PBE0 gives alpha-Ge$_{3}$N$_{4}$ (+4.5% biaxial strain in the (0001) plane) a calculated minimum direct energy gap of 3.410 eV. HSE06@PBE predicts that ordered Ga$_{0.625}$Al$_{0.375}$Se (space group P3m1) (+2% biaxial strain in the (0001) plane, other dimensions held) has a calculated energy gap of 1.63 eV. PBE+D3(BJ) gives matlockite-type BiOI a reciprocal of the direction-averaged inverse hole effective mass of 0.624 m_0. GGA-PBE gives WC-type NbN a transverse wave speed c$_{T}$ in a polycrystalline solid of 5.135 km/s and an elastic Debye temperature θ$_{D}$ of 762.2 K. Experimentally, NbN (hexagonal epsilon-NbN, P63/mmc) has a transverse speed of sound of 4.91 km/s (ceramic, 300 K, ultrasonic interferometry). Experimentally, NbN (phase not stated) has a Debye temperature of 309 K. GFN1-xTB (tight binding) gives TiO2-II (space group Pbcn) (+2% biaxial strain in the (100) plane, other dimensions held) a calculated minimum direct energy gap of 2.018 eV. In experiments on unstrained TiO2 (anatase, I41/amd), the smallest direct gap is 3.5 eV. LDA gives delta-MoC a mean atomic volume of 10.1 A^3/atom. GGA-PBEsol gives Hf$_{2}$VN$_{3}$ (space group Immm) (spins ferromagnetic) a mean atomic volume of 10.6 A^3/atom. r²SCAN gives Hf4Co7Ge6 (space group Im-3m) (-2.4% biaxial strain in the (110) plane) (remark: doubtful: the average over energy may be far from the value at the Fermi level itself, and can even change the other way) a density of states within about 0.4 eV of the Fermi energy of 0.380 states/eV per atom. LDA predicts that ordered GeZr$_{0.5}$Ti$_{0.5}$O$_{3}$ (space group Pmm2) (remark: doubtful) has a reciprocal of the direction-averaged inverse hole effective mass of 0.614 m_0. GGA-PBEsol gives Na$_{6}$S$_{5}$O (space group P31m) (-1.5% biaxial strain in the (0001) plane) an ε$_{zz}$ (z normal to the (0001) plane) of 0.510 %. PET-OMat-S (machine-learned potential) predicts that Mo6PtAl (space group Pm-3) (remark: without LO-TO splitting) has a highest-frequency Γ mode without LO–TO splitting of 334 1/cm. GGA-PBEsol predicts that ZrSi7C8 (space group P3m1) (remark: doubtful: it includes the strain energy of another functional's geometry) has a ΔH$_{f}$ of -0.15 eV per atom. LDA predicts that a 2D sheet of SnPtSe$_{4}$ (-1% biaxial strain in its plane) has an EA of 4.87 eV. LDA gives CaHfO$_{2}$F$_{2}$ (space group R3m) a calculated energy gap of 5.49 eV. PET-OMAD-S (machine-learned potential) gives Hf$_{3}$Zr$_{2}$C$_{2}$N$_{3}$ (space group R3m) (-0.8% biaxial strain in the (0001) plane) a strain energy E$_{s}$ of 2.095 meV/atom and a mean in-plane normal stress in the tension-positive convention of -3.566 GPa. GGA-PBEsol gives Ta$_{2}$IrCo$_{5}$ (space group Amm2) (-2.4% biaxial strain in the (010) plane) a maximum first-shell bond length around tantalum of 2.668 Å and an ε$_{zz}$ (z normal to the (010) plane) of 2.211 %. GGA-PBEsol gives ordered In$_{0.5}$Al$_{0.5}$N (space group P$\bar{4}$m2) a lowest zone-centre optic mode frequency (negative when imaginary) of 200.7 1/cm. LAK predicts that L12 TiAl$_{3}$ (space group Pm$\bar{3}$m) has a density of states within about 0.2 eV of the Fermi energy of 0.528 states/eV per atom and an average band velocity magnitude at E$_{F}$ of 5.563 10⁵ m/s. PBE+D3(BJ)-ATM predicts that ordered Ba$_{0.5}$Sr$_{0.5}$HfO$_{3}$ (space group P4/mmm) (-1% uniaxial strain along [010]) has a reciprocal of the direction-averaged inverse hole effective mass of 1.305 m_0, a strain energy E$_{s}$ of 1.073 meV/atom and a σ (uniaxial, tension positive) of -2.391 GPa. HSE06@PBE predicts that ordered Mg$_{2}$Sn$_{0.5}$Si$_{0.5}$O$_{4}$ (space group P3m1) (+1% uniaxial strain along [0001]) has a calculated energy gap of 4.68 eV. GGA-PBEsol gives Hf2Ti2AlN3 (space group P-3m1) (+1.5% biaxial strain in the (0001) plane) a lattice parameter a of 3.119 Å, a lattice parameter c of 23.75 Å, a ρ of 8.658 g/cc, a mean distance to the closest neighbouring atom of 2.251 Å, a shortest N–neighbor distance in the first coordination shell of 2.095 Å and a maximum first-shell bond length around nitrogen of 2.257 Å. RPBE predicts that CrZrF$_{6}$ (space group Fm$\bar{3}$m) has a density of states within about 0.2 eV of the Fermi energy of 0.537 states/eV per atom, a degree of spin polarisation around E$_{F}$ of 100 % and a largest single-site spin moment (m$_{max}$) of 3.721 Bohr magnetons. r²SCAN gives InScO$_{3}$ (space group Pm$\bar{3}$m) (on the lattice of InAlO3) a density of states within about 0.2 eV of the Fermi energy of 0.244 states/eV per atom. GGA-PBE predicts that TiInN2 (space group C2/m) has a lattice parameter a of 10.41 Å, a unit cell dimension b of 3.136 Å, a lattice parameter c of 5.717 Å, a ρ of 6.868 g/cc, a mean distance to the closest neighbouring atom of 2.154 Å and a ∠(a, c) of the conventional cell of 98.95 degrees. HSE06@PBE predicts that ordered Ge$_{0.5}$Si$_{0.5}$O$_{2}$ (space group P$\bar{6}$m2) has a calculated energy gap of 5.82 eV. r2SCAN+SOC gives KLaNb2O6 (space group P4/mmm) a density of states within about 0.2 eV of the Fermi energy of 0.287 states/eV per atom. optB88-vdW predicts that TaPI (space group P$\bar{6}$m2) (+4.5% shear strain between [11-20] and [1-100]) has a density of states within about 0.4 eV of the Fermi energy of 0.574 states/eV per atom. GGA-PBE gives WHfSi2 (space group P-6m2) a ρ of 10.57 g/cc, a mean distance to the closest neighbouring atom of 2.619 Å, a lattice parameter a of 3.088 Å, a lattice parameter c of 7.957 Å and a mean bond length between the Hf site and its 12 nearest neighbours of 2.935 Å. GGA-PBEsol gives Co$_{3}$NiCu (space group R3m) (-1.6% uniaxial strain along [0001]) (remark: doubtful) a strain averaged over the two transverse directions of 0.356 %. optB88-vdW predicts that delafossite CuAlO2 (space group R-3m) has a mean atomic volume of 10.2 A^3/atom. Experimentally, it has a volume of 10.04 Å³/atom (diffraction). r²SCAN gives Ni2SiAs (space group Pmn21) (remark: doubtful: it relaxed to a cell whose proportions differ from the given one's by over 8%) a calculated energy gap of 0.00 eV. GGA-PBEsol predicts that InNiSb$_{2}$ (space group P$\bar{4}$m2) has a ρ of 6.324 g/cc, a mean distance to the closest neighbouring atom of 2.543 Å, a lattice parameter a of 4.530 Å, a lattice parameter c of 5.335 Å and a mean bond length between the Ni site and its 4 nearest neighbours of 2.426 Å.